Calculations on ZrAs<sub>2</sub>O<sub>6</sub>F<sub>2</sub> (No. 164) ([0001] axis strained uniaxially by +1.2%) with rev-vdW-DF2 yield a mean atomic volume of 15 Å^3/atom.
Calculations on MgBeZn<sub>4</sub>Se<sub>6</sub> (No. 156) with DFT-PBEsol yield a mean atomic volume of 22 Å^3/atom.
Calculations on Cr2Mn3Al (P4/mmm) with PET-OMat-S (machine-learned potential) yield a mean atomic volume of 11 Å^3/atom.
In experiments on LaP2 (Cc), the volume is 22.77 Å³/atom (diffraction). Calculations on lanthanum diphosphide (LaP<sub>2</sub>) (No. 225) with rSCAN yield a mean atomic volume of 26 Å^3/atom.